Simulation summary

## O6Pb2RuSn (P4/mmm, tetragonal), at 15 GPa
DFT (PBE) results
a-axis lattice constant: 3.921 angstrom
unit-cell edge length c: 8.027 angstrom
density: 9.822 g/cm3
average nearest-neighbor distance ⟨dNN⟩: 2.125 angstrom
average distance from the Ru site to its 6 nearest neighbors: 1.965 angstrom

## rock-salt CTa
PET-OMAD-S (machine-learned potential) results
aggregate compressional wave velocity VP: 5.934 km/s
S-wave velocity of the polycrystalline material: 3.267 km/s
θD^el: 488.4 K
experimental value: Debye temperature = 573 K (from elastic constants, per gram-atom basis, average or preferred value)

## Al3AsP2 (Imm2, orthorhombic)
HSE06@PBE results
calculated smallest valence-to-conduction band gap at the same k-point: 2.276 eV

## BiMnO3 (R3, rhombohedral)
DFT (PBEsol) results
remark: not the ground state
net magnetization: 0.2 Bohr magnetons per atom
experimental value: BiMnO3 (monoclinic distorted perovskite, C2/c): saturation moment per atom = 0.784 μB (magnetization)

## Li2NbSe2 (P-4m2, tetragonal), P-4m2 configuration, 33% heteroatomic pairs
r2SCAN meta-GGA results
density of electronic states g(E) within roughly 0.4 eV on either side of the Fermi level: 0.740 states/eV per atom
E − E(P-4m2 order, 67% unlike pairs): 15.78 meV atom⁻¹

## LaHg5 (P6/mmm)
DFT (PBE) results
density of electronic states g(E) within roughly 0.2 eV on either side of the Fermi level: 0.475 states/eV per atom

## CCd2K4S2 (P4/mmm, tetragonal), at 1.5 GPa
r2SCAN+D4 results
density of electronic states g(E) within roughly 0.2 eV on either side of the Fermi level: 0.455 states/eV per atom

## BiNbO4 (I-4m2, tetragonal)
SevenNet-l3i5 (machine-learned potential) results
mean atomic volume: 16 Å³ per atom
experimental value: BiNbO4 (P-1): volume = 13.55 Å³/atom (diffraction)

## NbP (I41md), +0.75% biaxial strain in the (001) plane
PET-OMat-S (machine-learned potential) results
energy relative to the unstrained structure: 1.978 meV atom⁻¹
mean biaxial stress (tension positive): 2.595 GPa

## orthorhombic CoP
SevenNet-0 (machine-learned potential) results
mean atomic volume: 11 Å³ per atom
experimental value: volume = 11.66 Å³/atom (diffraction)

## AlSb (F-43m)
r2SCAN meta-GGA results
density: 4.179 g/cm3
average nearest-neighbor distance ⟨dNN⟩: 2.678 angstrom
a-axis lattice constant: 6.184 angstrom
average distance from the Al site to its 4 nearest neighbors: 2.678 angstrom
experimental value: density = 4.26 g/cm³ (300 K), a = 6.14 Å (300 K)

## AgPt (P-6m2, hexagonal), +0.75% [0001] uniaxial strain
AM05 results
mean atomic volume: 16 Å³ per atom

## fluorite CaF2, ε = +1% along [001], all other strain components zero
DFT (PBE) results
energy relative to the unstrained structure: 0.354 meV atom⁻¹
uniaxial stress σ (positive in tension): 1.507 GPa

## Fe2KLi7O6 (C2/m, monoclinic)
PBE+U results
largest on-site spin moment: 3.650 μB

## fcc Pd
DFT (PBE) results
bulk modulus B: 170 GPa
experimental value: bulk modulus = 193.1 GPa (fcc, 298 K, derived from single-crystal elastic constants)

## C2NbTa (P4/mmm, tetragonal)
r2SCAN meta-GGA results
a-axis lattice constant: 3.164 angstrom
unit-cell edge length c: 4.474 angstrom
density: 11.04 g/cm3
average nearest-neighbor distance ⟨dNN⟩: 2.237 angstrom
shortest C–neighbor distance in the first coordination shell: 2.237 angstrom
longest C bond length in the first coordination shell: 2.237 angstrom